| Formula | Symmetry | Method | Result | measured |
|---|---|---|---|---|
| monoclinic AlYSe3 | P21/c, monoclinic | hybrid DFT (HSE06) | calculated minimum direct band gap 2.69 eV; calculated Eg^SOC 2.61 eV; mass density 4.23 g/cm3; energy relative to competing phases 59 meV/atom | - |
| orthorhombic InBi3O6 | Cmc21, orthorhombic | r2SCANh | calculated minimum direct band gap 3.22 eV; calculated Eg^SOC 2.81 eV; mass density 8.75 g/cm3; energy relative to competing phases 94 meV/atom | - |
| triclinic BaAs2S4 | P1, triclinic | hybrid DFT (HSE06) | calculated minimum direct band gap 2.06 eV; calculated Eg^SOC 1.48 eV | - |
| triclinic ReTe2 | P-1, triclinic | HSE06+D3 | calculated minimum direct band gap 0.91 eV; mass density 10.37 g/cm3; energy relative to competing phases 7 meV/atom | ReTe2 (orthorhombic, Pbca): density = 9.712 g/cm³ (calculated from lattice constants) |
| orthorhombic CdCa3O4 | Imm2, orthorhombic | hybrid DFT (HSE06) | calculated minimum direct band gap 3.72 eV; mass density 3.83 g/cm3; energy relative to competing phases 64 meV/atom | - |
| BaSn2S5 | Pccn | hybrid DFT (HSE06) | calculated minimum direct band gap 2.58 eV | - |
| Li2CN2 | I4/mmm | hybrid DFT (HSE06) | calculated minimum direct band gap 4.88 eV | - |
| rhombohedral BiLuTe3 | R3m, rhombohedral | hybrid DFT (HSE06) | calculated minimum direct band gap 1.32 eV | - |
| cubic antiperovskite BiCa3N | - | r2SCANh | calculated minimum direct band gap 1.19 eV; calculated Eg^SOC 0.80 eV; mass density 4.89 g/cm3; energy relative to competing phases -136 meV/atom | - |
| monoclinic MoSc3N4 | P2/c, monoclinic | hybrid DFT (HSE06) | calculated minimum direct band gap 1.46 eV; calculated Eg^SOC 1.27 eV | - |
| monoclinic GaMgAgSe3 | Cm, monoclinic | hybrid DFT (HSE06) | calculated minimum direct band gap 1.36 eV | - |
| orthorhombic KRbSbF5 | Cmcm, orthorhombic | HSEsol | calculated minimum direct band gap 6.03 eV; calculated Eg^SOC 6.00 eV; mass density 3.95 g/cm3; energy relative to competing phases -2 meV/atom | - |
| hexagonal Nb2Ba4O9 | P-62m, hexagonal | hybrid DFT (HSE06) | calculated minimum direct band gap 4.92 eV | - |
| antifluorite Li2Te | Fm-3m, cubic | hybrid DFT (HSE06) | calculated minimum direct band gap 4.04 eV | - |
| rhombohedral IrAc6O12 | R-3, rhombohedral | hybrid DFT (HSE06) | calculated minimum direct band gap 2.31 eV | - |
| tetragonal Zn2OS | I-42d, tetragonal | hybrid DFT (HSE06) | calculated minimum direct band gap 2.56 eV | - |
| tetragonal VTe | P4/nmm, tetragonal | hybrid DFT (HSE06) | calculated minimum direct band gap 0.74 eV | - |
| triclinic HfTe4Cl6 | P-1, triclinic | hybrid DFT (HSE06) | calculated minimum direct band gap 1.33 eV | - |
| tetragonal SnBaNa2S4 | I-42m, tetragonal | hybrid DFT (HSE06) | calculated minimum direct band gap 3.64 eV; calculated Eg^SOC 3.61 eV | SnBaNa2S4 (I-42d): band gap = 3.27 eV (powder); SnBaNa2S4 (tetragonal, I-42d): band gap = 3.27 eV (single crystal) |
| triclinic ZnCu2GeTe2S2 | P1, triclinic | hybrid DFT (HSE06) | calculated minimum direct band gap 1.25 eV | - |
| K2SnSe3 | P-1 | hybrid DFT (HSE06) | calculated minimum direct band gap 2.60 eV | - |
| aluminate sodalite Al6Ca4O12Te | - | hybrid DFT (HSE06) | calculated minimum direct band gap 4.19 eV; calculated Eg^SOC 3.98 eV | - |
| monoclinic CdGeO3 | C2/c, monoclinic | hybrid DFT (HSE06) | calculated minimum direct band gap 3.43 eV | - |
| monoclinic BiCaO3 | P21/c, monoclinic | hybrid DFT (HSE06) | calculated minimum direct band gap 2.25 eV | - |